First-principles data

HSE06 gives rhombohedral Bi2FeCrO6 (bismuth iron chromium oxide) in R3 a calculated minimum vertical gap between the valence and conduction bands of 2.65 eV. Experiment gives Bi2FeCrO6 (alloy, R3c) a band gap of 2.7 eV (film, optical transmission). r²SCAN+rVV10 predicts that monoclinic Tl2SiTe4 in P21/c has a calculated minimum vertical gap between the valence and conduction bands of 1.13 eV. HSE06+D3 gives monoclinic Ga8WO12Se2 in Pm a calculated minimum vertical gap between the valence and conduction bands of 2.07 eV, a mass density of 6.78 g cm⁻³ and a decomposition energy (negative if stable) of 40 meV/atom. HSEsol predicts that tetragonal Ba3MgCd5As6 in I-4m2 has a calculated minimum vertical gap between the valence and conduction bands of 0.44 eV, a calculated band gap in the presence of spin-orbit coupling of 0.39 eV, a mass density of 6.30 g cm⁻³ and a decomposition energy (negative if stable) of 56 meV/atom. HSE06 gives 2H-molybdenum(IV) selenide in P63/mmc a calculated minimum vertical gap between the valence and conduction bands of 1.72 eV. As measured, it has a smallest direct gap of 1.42 eV (bulk). HSE06 gives monoclinic PdS2 (palladium disulfide) in P21/c a calculated minimum vertical gap between the valence and conduction bands of 1.79 eV. r²SCAN gives cubic Li10ZnP4 in P-43m a calculated minimum vertical gap between the valence and conduction bands of 1.68 eV. r²SCAN predicts that Rb2TlCdGaSe4 in P212121 has a calculated minimum vertical gap between the valence and conduction bands of 2.18 eV. HSE06 gives tetragonal Ag2CdSnTe4 in I-4 a calculated minimum vertical gap between the valence and conduction bands of 0.75 eV. HSE06 predicts that monoclinic MgPa2O6 in C2/c has a calculated minimum vertical gap between the valence and conduction bands of 4.91 eV, a mass density of 8.70 g cm⁻³ and a decomposition energy (negative if stable) of -20 meV/atom. HSE06 gives orthorhombic Cs3CuGeTe4 in P212121 a calculated minimum vertical gap between the valence and conduction bands of 1.63 eV and a calculated band gap in the presence of spin-orbit coupling of 1.45 eV. r²SCANh predicts that tetragonal SrCaAuSb in P4/nmm has a calculated minimum vertical gap between the valence and conduction bands of 1.17 eV, a mass density of 6.51 g cm⁻³ and a decomposition energy (negative if stable) of 43 meV/atom. r²SCAN gives orthorhombic Ac2CuSbTe5 in Pnma a calculated minimum vertical gap between the valence and conduction bands of 0.76 eV. HSE06 predicts that Ga6Al4O15 in C2/m has a calculated minimum vertical gap between the valence and conduction bands of 4.43 eV. HSE06 gives sulvanite-type Cu3NbTe4 a calculated minimum vertical gap between the valence and conduction bands of 2.08 eV, a calculated band gap in the presence of spin-orbit coupling of 1.53 eV, a mass density of 6.04 g cm⁻³ and a decomposition energy (negative if stable) of -90 meV/atom. HSE06 predicts that Pt2TiO6 in Pnn2 has a calculated minimum vertical gap between the valence and conduction bands of 2.07 eV. HSE06 predicts that rhombohedral GeSiAs in R-3m has a calculated minimum vertical gap between the valence and conduction bands of 0.62 eV. HSE06 predicts that trigonal Co4Ga2O9 in P-3c1 has a calculated minimum vertical gap between the valence and conduction bands of 3.60 eV and a calculated band gap in the presence of spin-orbit coupling of 3.59 eV. HSE06 gives Y2Hf3O9 in P-1 a calculated minimum vertical gap between the valence and conduction bands of 5.79 eV and a calculated band gap in the presence of spin-orbit coupling of 5.76 eV. vdW-DF3-opt2 gives triclinic NbS4 in P-1 (spin-restricted) a calculated minimum vertical gap between the valence and conduction bands of 0.54 eV. HSE06 gives orthorhombic BeGeN2 in Pna21 a calculated minimum vertical gap between the valence and conduction bands of 5.10 eV, a mass density of 4.99 g cm⁻³ and a decomposition energy (negative if stable) of -150 meV/atom. In the lab, BeGeN2 (Pmc21) shows a band gap of 4.9 eV (powder, diffuse reflectance). HSE06 predicts that Zr2Ni2InBi in I-42d has a calculated minimum vertical gap between the valence and conduction bands of 0.50 eV. r²SCAN gives GaS in Pnma a calculated minimum vertical gap between the valence and conduction bands of 2.29 eV. Experimentally, GaS (P63/mmc) has a smallest direct gap of 2.83 eV (single crystal, 298 K, E0 reflection peak at zone centre, possibly excitonic, same for both polarizations). r²SCAN+U predicts that orthorhombic PbV2O5 in Pmmn has a calculated minimum vertical gap between the valence and conduction bands of 1.78 eV.